First-principles data

ordered In0.25Al0.75P (Amm2) / PBEsol / cell volume per atom: 21.6 Å3/atom
ordered ZrS1.5Te0.5 (C2) / PBE / cell volume per atom: 34.3 Å3/atom
PdFePtNi intermetallic (Pmmm) / PBE / cell volume per atom: 13.6 Å3/atom
CsMgBr3 (P63/mmc) / LAK / cell volume per atom: 32.9 Å3/atom
TiVCo4Sn2 (P4/mmm), 1 + 1 superlattice / PET-OMat-S (machine-learned potential) / cell volume per atom: 13.9 Å3/atom
NbMoSe2S2 (P3m1), (2,2) superlattice / GFN1-xTB (tight binding) / cell volume per atom: 17.9 Å3/atom
IrNiCu2 (P3m1) / PBE / cell volume per atom: 12.7 Å3/atom
ordered Hf0.5Zr0.5O2 (Pc) / SevenNet-l3i5 (machine-learned potential) / cell volume per atom: 12.0 Å3/atom
Ta2HfNbV2C4 (Pc), (2,2) superlattice / r2SCAN / cell volume per atom: 12.2 Å3/atom
Nb2TiMoN4 (niobium titanium molybdenum nitride) (P-3m1), (1,1) superlattice / PW91 / cell volume per atom: 10.4 Å3/atom
TiNbCu2Al4 (P-4m2) / revPBE / cell volume per atom: 15.5 Å3/atom
SnPb intermetallic (P4/mmm), (3,3) superlattice / PBE / cell volume per atom: 30.1 Å3/atom
NbWSe4 (niobium tungsten selenide) (P-6m2) / GFN1-xTB (tight binding) / cell volume per atom: 18.3 Å3/atom
cubic WO3 / PET-OMAD-S (machine-learned potential) / cell volume per atom: 13.8 Å3/atom [measured: WO3 (P21/c): volume 13.24 Å³/atom (diffraction)]
NaLiClI (R3m) / PET-MAD-S 1.6+D3(BJ) (machine-learned potential) / cell volume per atom: 23.7 Å3/atom
AlAg (P4/mmm), 3 + 3 superlattice / PET-OMAD-S (machine-learned potential) / cell volume per atom: 16.3 Å3/atom [measured: AlAg (R-3m): volume 17.18 Å³/atom (diffraction)]
TiVMo2N4 (titanium vanadium molybdenum nitride) (P-6m2), (2,2) superlattice / PET-OMat-S (machine-learned potential) / cell volume per atom: 9.7 Å3/atom
TaVNbCN2 (Amm2), 2 + 2 superlattice / r2SCAN / cell volume per atom: 10.9 Å3/atom
TiSnS4 (titanium tin sulfide) (P3m1) / PBE+D3(BJ) / cell volume per atom: 20.6 Å3/atom
PdPtGeSi (Pm), (2,2) superlattice / PBE / cell volume per atom: 16.0 Å3/atom
orthorhombic SiS2 / rev-vdW-DF2 / cell volume per atom: 24.1 Å3/atom [measured: volume 24.96 Å³/atom (diffraction)]
Fe2Co2PdPtNi2 (Pmmm), (1,1) superlattice / PET-OMat-S (machine-learned potential) / cell volume per atom: 12.3 Å3/atom
GeSiCSn (P3m1) / PBEsol / cell volume per atom: 18.3 Å3/atom
MnFeCo4Ni2 intermetallic (P3m1), (1,1) superlattice / MEAM (force field) / cell volume per atom: 11.3 Å3/atom
zinc-blende GaAs (F-43m) / PBE / cell volume per atom: 23.7 Å3/atom [measured: volume 22.59 Å³/atom (diffraction)]
PtPdTe2SeS (Pm), (2,2) superlattice / optB88-vdW / cell volume per atom: 22.8 Å3/atom
In4N2SbAs (Pmm2), (1,1) superlattice / optB88-vdW / cell volume per atom: 23.8 Å3/atom
Ag5CuInSn intermetallic (Pm), (2,2) superlattice / PBE / cell volume per atom: 18.5 Å3/atom
chalcopyrite ZnGeAs2 (I-42d) / PBEsol / cell volume per atom: 22.4 Å3/atom [measured: volume 22.40 Å³/atom (diffraction)]
Sr2NbTiO6 (strontium niobium titanium oxide) (P4/mmm) / SevenNet-0 (machine-learned potential) / cell volume per atom: 13.0 Å3/atom
MoWAl2N4 (P3m1), 1 + 1 superlattice / PBEsol / cell volume per atom: 11.1 Å3/atom
PtAu intermetallic (P4/mmm), (1,1) superlattice / r2SCAN / cell volume per atom: 16.4 Å3/atom